Calculated properties

crystal & symmetry & case & theory & remark & result & measured \\
\hline
monoclinic CdMgO4Zn2 & Pm & F substituting for O (next to 1 Cd, 2 Mg and 1 Zn), 25% F-doped & revPBE+D3 & - & computed gap between the highest occupied and lowest unoccupied levels 0.000 eV & - \\
B1 OZn & - & - & DFT-PBE & - & Hill-averaged shear modulus G_H 61.55 GPa; isotropic Young's modulus in the Voigt–Reuss–Hill (VRH) scheme 164.3 GPa; elastic stiffness c11 219.7 GPa; elastic stiffness c12 138.6 GPa; elastic stiffness c44 81.41 GPa; Hill-averaged Poisson ratio 0.335 & OZn (P63mc): shear modulus 45.6 GPa (ceramic, pore-free), Poisson's ratio 0.358 (single crystal); OZn (wurtzite, P63mc): Young's modulus 124 GPa (Voigt average from measured single-crystal stiffnesses) \\
gamma-CMo & - & (11-20) surface, 7.3-Å-thick slab & DFT-PBE & - & workfunction 4.23 eV & CMo (phase not stated): work function 3.8 eV \\
tetragonal HfO8Si2Zr & I-4m2 & neutral missing O atom (site 2 of 2), 36-atom simulation cell, with respect to the elemental phases & DFT-PBEsol & - & energy of formation 5.74 eV & - \\
Al2PAs & Cm & under -3.6% of biaxial strain in the (11-20) plane ({110} on the underlying cubic axes) & HSE06@PBE & - & computed largest energy gap near the Fermi level 1.442 eV; computed gap between the highest occupied and lowest unoccupied levels 1.442 eV & - \\
rhombohedral GaLiS2 & R3m & neutral missing Ga atom, 28-atom simulation cell, with respect to the elemental phases & DFT-PBE & - & energy of formation 4.32 eV & - \\
monoclinic GeO4Si & P2_1/c & (010) surface, 4.4-Å-thick slab & MACE-MPA-0 (machine-learned potential) & - & specific surface energy 0.88 J/m2 & - \\
trigonal S7SeSn4 & P3m1 & 2D sheet, 1 monolayer & PBE+D3 & - & cleavage energy 0.31 J/m2 & - \\
Y2O3 & R-3c & (0001) surface, 12.5 Å film & DFT-PBEsol & - & computed direct gap E_g,dir 2.454 eV & bulk Y2O3 (Ia-3): band gap 5.5 eV \\
zinc-blende GeSi & - & neutral H interstitial, 32-atom supercell, Si-rich conditions & DFT-PBE & doubtful: it includes the strain energy of another functional's geometry & energy of formation 1.43 eV & - \\
orthorhombic MoSe4W & Pmmn & 2D sheet, 2-layer stack & rev-vdW-DF2 & - & cleavage energy 0.37 J/m2 & - \\
rhombohedral CNNbTi & R3m & (11-20) surface, 9.3-Å-thick slab & DFT-PBEsol & doubtful & electronic DOS in a window of about ±0.2 eV centered on the Fermi energy 0.335 states/eV per atom & - \\
BN & Fmm2 & sheet, 1 layer & HSE06@PBE & - & electron affinity χ 0.98 eV & BN (cubic, F-43m): electron affinity -0.3 eV \\
InS & C2/m & sheet, 1 layer & r2SCAN+D4 & - & ionisation energy 5.98 eV & - \\
zinc-blende CdS & F-43m & - & DFT-PBE & - & formation energy -0.66 eV/atom & formation enthalpy -147.6 kJ/mol, or -0.7651 eV/atom (powder, 298 K, oxide melt drop solution calorimetry) \\
marcasite-type FeP2 & Pnnm & (010) surface, 11.2-Å-thick slab & DFT-PBE & doubtful: it includes the strain energy of another functional's geometry & specific surface energy 1.74 J/m2 & - \\